LDA gives a sheet of 2H-WSSe [P63mc] (1 layer) (remark: doubtful: it includes the strain energy of another functional's geometry) a formation enthalpy of -0.76 eV per atom.
PBE gives rhombohedral PbSiGe₂ [No. 160] a formation enthalpy of 0.24 eV per atom.
LDA gives orthorhombic Al₄PAs₃ [No. 25] (remark: doubtful: it includes the strain energy of another functional's geometry) a formation enthalpy of -0.49 eV per atom.
Measurements on PdS2 (Pbca) find a formation enthalpy of -81 kJ/mol (298 K, thermochemical tables). SevenNet-0 (machine-learned potential) gives pyrite-type PdS₂ [No. 205] a formation enthalpy of -0.20 eV per atom.